First-principles data

formula, space group, system, method, remark, result, experiment
hexagonal Li2AuP, P6_3/mmc, -, AM05, -, DOS near EF (about ±0.4 eV) 0.080 states/eV per atom, -
ThCr2Si2-type LaCo2P2, -, -, GGA-PBEsol, -, DOS near EF (about ±0.4 eV) 0.779 states/eV per atom; DOS spin polarization near EF 15.72 %; maximum atom-resolved spin moment 0.380 μ_B, "ordered moment 0.46 μB (single crystal, for Co, 2 K, spontaneous magnetisation per Co)"
tetragonal TiTaAl6, P4/mmm, "vanadium dopant on a Ti site, under +1% of biaxial strain in the (001) plane, 1 in 4", GGA-PBE, -, DOS near EF (about ±0.4 eV) 0.314 states/eV per atom, -
B2 CaCd, Pm-3m, -, LDA, -, DOS near EF (about ±0.4 eV) 0.696 states/eV per atom, -
rhombohedral SrZrAs2, R-3m, "neutral Zr_Sr, 28-atom cell", PBE+rVV10L, -, DOS near EF (about ±0.4 eV) 0.251 states/eV per atom, -
monoclinic ordered MoPtS0.5Se2Te1.5, Pm, -, LDA, -, DOS near EF (about ±0.4 eV) 0.494 states/eV per atom, -
Mo2GaC MAX phase, -, "W_Mo, 25% W", r²SCAN, -, DOS near EF (about ±0.4 eV) 0.542 states/eV per atom, -
cubic Ti6Ir7Al16, Fm-3m, -, GGA-PBE, doubtful, DOS near EF (about ±0.4 eV) 0.465 states/eV per atom, -
HfNiSi2, Pmn21, "Al substituting for Ni, 12.5% Al", GGA-PBEsol, -, DOS near EF (about ±0.4 eV) 0.367 states/eV per atom, -
Sc4IrCuAl2, R-3m, under +0.5% of biaxial strain in the (0001) plane ({111} on the underlying cubic axes), GGA-PBE, -, DOS near EF (about ±0.4 eV) 0.595 states/eV per atom, -
monoclinic GeSiCSn, Pm, "neutral Si_i, 24-atom cell", r²SCAN, -, DOS near EF (about ±0.4 eV) 0.203 states/eV per atom, -
hexagonal BiTaS4, P-6m2, "Pb_Bi, 1 in 4", optB88-vdW, -, DOS near EF (about ±0.4 eV) 0.633 states/eV per atom, -
hexagonal SrGa2, P6/mmm, -, SCAN, -, DOS near EF (about ±0.4 eV) 0.416 states/eV per atom, -
cubic Laves phase ZrNi2, -, -, LDA, -, DOS near EF (about ±0.4 eV) 1.013 states/eV per atom, -
hexagonal CaCu5, P6/mmm, "neutral Cu_Ca, 36-atom cell", GGA-PBE, -, DOS near EF (about ±0.4 eV) 0.381 states/eV per atom, -
cubic NaTh3, Pm-3m, -, GGA-PBEsol, doubtful, DOS near EF (about ±0.4 eV) 1.433 states/eV per atom, -
cementite-type Pd3P, -, -, PW91, -, DOS near EF (about ±0.4 eV) 0.376 states/eV per atom, -
trigonal NbMo3S7Se, P3m1, -, SCAN, -, DOS near EF (about ±0.4 eV) 0.183 states/eV per atom, -
VAl, P4/mmm, "Ga substituting for Al, 12.5% Ga", GGA-PBE, -, DOS near EF (about ±0.4 eV) 0.763 states/eV per atom, -
monoclinic SrCa2Cu3O6, P2/m, -, GGA-PBE, -, DOS near EF (about ±0.4 eV) 0.199 states/eV per atom, -
trigonal Co4Cu3, P3m1, -, LDA, -, DOS near EF (about ±0.4 eV) 0.890 states/eV per atom; DOS spin polarization near EF -41.30 %; maximum atom-resolved spin moment 1.531 μ_B, -
m-TaS3, -, "P_S (site 6 of 9), 1 in 36", optB88-vdW, -, DOS near EF (about ±0.4 eV) 0.124 states/eV per atom, -
cubic CsTiCl3, Pm-3m, -, RPBE, not the ground state, DOS near EF (about ±0.4 eV) 0.537 states/eV per atom; DOS spin polarization near EF 99.47 %; maximum atom-resolved spin moment 1.638 μ_B, -
monoclinic ordered Mo0.25W0.75Te2, Pm, "As_Te (site 1 of 8), 12.5% As", LDA, -, DOS near EF (about ±0.4 eV) 0.329 states/eV per atom, -
B2 TiFe, -, "Co_Fe, 12.5% Co", GGA-PBE, -, DOS near EF (about ±0.4 eV) 0.474 states/eV per atom; DOS spin polarization near EF 20.44 %; net magnetic moment of the simulation cell (spin only) 0.775 μ_B; maximum atom-resolved spin moment 0.657 μ_B, -
hexagonal WC, -, under +0.5% of biaxial strain in the (0001) plane, GGA-PBE, -, DOS near EF (about ±0.4 eV) 0.158 states/eV per atom, -
cubic Li3Cd, Fm-3m, "neutral Li_Cd, 32-atom cell", GGA-PBEsol, -, DOS near EF (about ±0.4 eV) 0.436 states/eV per atom, -
orthorhombic NiAl7, Fmmm, -, r²SCAN, -, DOS near EF (about ±0.4 eV) 0.358 states/eV per atom, -
rhombohedral SrTiNi2Sb2, R3m, -, GGA-PBEsol, -, DOS near EF (about ±0.4 eV) 0.317 states/eV per atom, -
hexagonal LiC6, P6/mmm, -, GGA-PBEsol, -, DOS near EF (about ±0.4 eV) 0.155 states/eV per atom, -
trigonal NbSn2S6, P-3m1, "In_Sn, 12.5% In", PBE+D3(BJ), -, DOS near EF (about ±0.4 eV) 0.333 states/eV per atom, -
trigonal ZrPtSe4, P-3m1, "In_Pt, 1 in 4", LDA, -, DOS near EF (about ±0.4 eV) 0.320 states/eV per atom, -